First-principles data

intermetallic Y₂PdMn₃Ga₄ (space group P-4m2, No. 115) was studied in AM05 (remark: doubtful: it includes the strain energy of another functional's geometry), where its energy of formation equals -0.26 eV/atom.

Within PBEsol+DMFT, PdCoO₂ delafossite is found to have a largest lasting moment of a d shell in the paramagnet of 0.060 μB, a largest instantaneous moment of a d shell of 1.030 μB and a mass enhancement of the quasiparticles of 1.224.

Within r2SCAN, molybdenum palladium silicide (MoPdSi) (space group Pnma, No. 62) is found to have a volume of 14.2 Å³/atom.

Within PET-OMat-S (machine-learned potential), intermetallic CrFe₅In₂ (space group I4/mmm, No. 139) is found to have a bulk modulus of 98 GPa.

intermetallic Rh₃Tl₄ (space group R-3m, No. 166) was studied in LDA, where its reflectance at 589 nm equals 51.12 %, its refractive index at 589 nm equals 2.983, its extinction coefficient at 589 nm equals 2.923, its refractive index at 193 nm equals 1.219 and its extinction coefficient at 193 nm equals 1.859.

Within r²SCANh, Bi₃GaS₃Te₃ (space group Pm, No. 6) (+2.4% equibiaxial strain in (001)) is found to have a calculated band gap of 1.15 eV.

Mg2Cd2Se3Te (space group C2) was studied in PBEsol, where its static permittivity equals 9.1.

Within HSE06, LaBi₂O₄Cl (space group P4/mmm, No. 123) ((001) plane strained biaxially by +1%, remaining dimensions unchanged) is found to have a calculated band gap of 2.13 eV. In experiments on unstrained LaBi2O4Cl (P21/c), the band gap is 2.79 eV (powder, optical absorption edge).

A 2D sheet of WMoS₃Se (uniaxially strained in-plane by +1%, normal to a shortest lattice vector) was studied in revTPSS (remark: doubtful), where its hole mass (harmonic mean over directions) equals 0.486 m_e.

barium zinc silicide (BaZn₂Si) (space group Pmmn, No. 59) was studied in HSEsol, where its calculated band gap equals 0.00 eV.

PtGe6S2Se5 (space group C2/m) was studied in PBEsol, where its energy of formation equals -0.22 eV/atom.

Within LDA, rock-salt HgS (space group Fm-3m, No. 225) is found to have an energy of formation of -0.18 eV/atom. In the lab, HgS (α (cinnabar), P3121) shows a formation enthalpy of -58.2 kJ/mol (298 K).